We ran MACE-MPA-0+D3(BJ) (machine-learned potential) on SnCdLi$_2$S$_4$ (I-42m, tetragonal) (+3% biaxial strain in the (001) plane) and found that its average volume per atom is 22 A^3/atom. In experiments on unstrained SnCdLi2S4 (Pmn21), the volume is 22.48 Å³/atom (296 K, diffraction).
We ran HSE06 on OsAsSe (P2$_1$/c, monoclinic) and found that its theoretical bandgap is 1.7 eV.
We ran PBEsol on Mo2Ru4CuAl (R-3m) (remark: without LO-TO splitting) and found that its highest phonon wavenumber at q = 0 (without LO–TO splitting) is 345 1/cm.
We ran r2SCAN on rhombohedral Al₃CuNbTa (R3m, rhombohedral) (-1% uniaxial strain along [1-100]) and found that its lowest zone-center optical phonon frequency (negative if imaginary) is 128.5 1/cm.
When KIBr$_2$ (R-3m, rhombohedral) is calculated with SCAN, the ΔE$_f$ is -1.2 eV/atom.
We ran PBEsol on LaFr$_3$F$_6$ (I4/m, tetragonal) (remark: doubtful: two programs disagree under PBEsol) and found that its hole effective mass m$_h$* harmonically averaged over directions is 1.228 m_e.
When RuAl2 (Fm-3m) is calculated with LDA, the electronic DOS in a window of about ±0.2 eV centered on the Fermi energy is 0.405 states/eV per atom and the mean carrier speed at the Fermi energy is 7.698 10⁵ m/s.
We ran HSE06 on SnSiO$_4$ (Cmmm, orthorhombic) (-1% uniaxial strain along [001]) and found that its theoretical smallest valence-to-conduction band gap at the same k-point is 4.155 eV.
When CuNb (Cmcm, orthorhombic) (on the lattice of NbIr) is calculated with HSE06, the electronic DOS in a window of about ±0.2 eV centered on the Fermi energy is 0.679 states/eV per atom and the mean carrier speed at the Fermi energy is 3.476 10⁵ m/s.
When LuBr$_2$I (Cmcm, orthorhombic) is calculated with PBEsol, the static dielectric constant κ is 10.
When AlGaSe$_3$ (R3c, rhombohedral) is calculated with PBEsol, the theoretical bandgap is 0.2 eV.
When NiPtCu$_2$ (Pmmm, orthorhombic) (on the lattice of Ru2PtNi) is calculated with LDA, the theoretical bandgap is 0.0 eV.